Simulation summary

TiTa2Co3 (P-3)
functional: PBE
length of lattice vector a: 7.187 Å
lattice parameter c: 5.591 Å

MgHgAsBr (R3m, #160)
functional: PBEsol
formation energy from the elements: -0.44 eV per atom

ScAlO₃ (I4/mcm, #140), at the lattice parameters of YAlO₃
functional: PBE
calculated E_gap: 2.43 eV

ordered W₀.₅Mo₀.₅N (P3m1, #156), P3m1 ordering, 6% unlike pairs
functional: PBEsol
volume per atom: 9.9 Å³ per atom

Bi3SbTe6 (Pm), +2.4% uniaxial strain along [100], other dimensions held
functional: GFN1-xTB (tight binding)
energy relative to the unstrained structure: 4.132 meV/atom
uniaxial stress (+ tensile, − compressive): 1.661 GPa

Rb2Au2I3Cl3 (Fmm2)
functional: BLYP+D3
directionally averaged hole effective mass (harmonic mean): 0.155 m0

PbBi6Te10 (R-3m)
functional: PBE+D3(BJ)
calculated E_gap: 0.30 eV

AgFeSbO₄ (P4₃22, #95)
functional: r²SCAN
largest single-site spin moment (m_max): 3.660 Bohr magnetons

ZnS (P6₃mc, #186), (0001) plane strained biaxially by +2%
functional: PBEsol
electron effective mass m*: 0.16 m0
lab value: unstrained ZnS (hexagonal (C6v)): electron mass 0.28 m_e (single crystal)

Mo₄S₆TeSe, 2D sheet
functional: HSE06
remark: doubtful
VBM depth below vacuum: 6.37 eV

FeCo₃PtNi₃ (Pmm2, #25), [010] axis strained uniaxially by +2.4%
functional: PBE
net spin moment: 1.27 μ_B/atom

Hf₂V₃N₅ (R3̄m, #166), (0001) plane strained biaxially by +0.8%
functional: PBEsol
relative change in the (0001) interplanar spacing: -0.742 %

Ta₃Nb₂VN₆ (P3, #143), (0001) plane strained biaxially by +1.2%
functional: r²SCAN
length of lattice vector a: 5.233 Å
lattice parameter c: 5.702 Å
density ρ: 10.60 g cm⁻³
avg. NN distance r_NN: 2.083 Å
shortest Nb–neighbor distance in the first coordination shell: 2.059 Å
longest Nb–neighbour distance in the first coordination sphere: 2.165 Å

ZnO (F-43m)
functional: PBE
formation energy from the elements: -1.41 eV per atom
lab value: ZnO (zincite, P63mc): formation enthalpy -348.28 kJ/mol (298 K)

vacancy-ordered double perovskite Cs₂PtI₆
functional: PBE+SOC
calculated E_g (direct): 0.503 eV
lab value: optical gap 1.3 eV (powder, UV-vis-NIR with integrating sphere)

Sr₂HfTiN₄ (C2/m, #12)
functional: SevenNet-l3i5 (machine-learned potential)
remark: without LO-TO splitting
highest Γ-point phonon frequency: 576 1/cm

ordered W₀.₂₅Mo₀.₇₅Te₂ (Pmm2, #25), [001] axis strained uniaxially by -1%
functional: rev-vdW-DF2
length of lattice vector a: 3.543 Å
unit-cell edge length b: 14.10 Å
lattice parameter c: 6.062 Å
density ρ: 8.185 g cm⁻³
avg. NN distance r_NN: 2.725 Å
shortest Mo–neighbor distance in the first coordination shell: 2.724 Å

Ga4AsSb3 (Cm)
functional: MACE-MPA-0 (machine-learned potential)
volume per atom: 28.3 Å³ per atom

NaNbO₃ (R3m, #160)
functional: PBE
remark: doubtful: the cell is unstable against strain in DFT
modulus of elasticity (Hill average): 105.2 GPa
polycrystalline Poisson's ratio ν (Hill average): 0.376
polycrystalline P-wave velocity: 6.715 km/s
S-wave velocity of the polycrystalline material: 2.993 km/s
θ_D from elastic constants: 430.4 K

BeCl₂ (Ibam, #72), at the lattice parameters of BeBr₂
functional: PBE+D3(BJ)
avg. NN distance r_NN: 2.053 Å
mean bond length between the Cl site and its 2 nearest neighbours: 2.053 Å

Cu₂Ni₃Sn₂ (Cm, #8), (100) plane strained biaxially by +1.2%
functional: PBE
volume per atom: 15.5 Å³ per atom

La₂Ag₄TlCd (P4/mmm, #123)
functional: MACE-MPA-0 (machine-learned potential)
elastic modulus C44: 15.40 GPa
polycrystalline Poisson's ratio ν (Hill average): 0.386
polycrystalline P-wave velocity: 2.865 km/s
S-wave velocity of the polycrystalline material: 1.236 km/s
θ_D from elastic constants: 143.0 K

AgInAsCl (I2₁2₁2₁, #24), (001) plane strained biaxially by +1%
functional: HSE06@PBE
calculated E_gap: 0.91 eV

ScCu₂ (I4/mmm, #139), under 5 GPa
functional: LDA
DOS near E_F (about ±0.2 eV): 0.382 states/eV per atom
mean Fermi velocity ⟨v_F⟩: 5.043 10⁵ m/s

Pb₃ZrTi₂O₉ (Pmm2, #25)
functional: PBEsol
remark: doubtful
electron effective mass m*: 1.07 m0

VPtTe₄ (P2/m, #10), shear strain of +6.75% between the [100] and [010] directions
functional: LDA
DOS near E_F (about ±0.2 eV): 0.669 states/eV per atom
spin polarization P close to the Fermi level: 47.83 %
largest single-site spin moment (m_max): 1.414 Bohr magnetons

Ti₃Co₃Ge₂Si (P6̄, #174), (101̄0) plane strained biaxially by +1.5%
functional: PBE
volume per atom: 13.8 Å³ per atom

WO₂ (P2₁/c, #14)
functional: PBE
volume per atom: 10.3 Å³ per atom
lab value: volume 11.09 Å³/atom (diffraction)

In₄AlN₃P₂ (R3m, #160)
functional: PET-OMat-S (machine-learned potential)
volume per atom: 18.6 Å³ per atom

Cu₄PdNiSn₂ (Pmm2, #25), -3% biaxial strain parallel to (001), zero out-of-plane strain
functional: r²SCAN
DOS near E_F (about ±0.2 eV): 0.340 states/eV per atom
energy relative to the unstrained structure: 29.55 meV/atom
average in-plane normal stress (+ tensile, − compressive): -11.97 GPa

B3 AlP, shear strain of +1.12% between the [110] and [001] directions
functional: LDA
energy relative to the unstrained structure: 0.488 meV/atom
shearing stress: 0.689 GPa

FeCoO₄, 2D sheet, +2% in-plane biaxial strain
functional: PBE+U
remark: doubtful
work function φ: 7.00 eV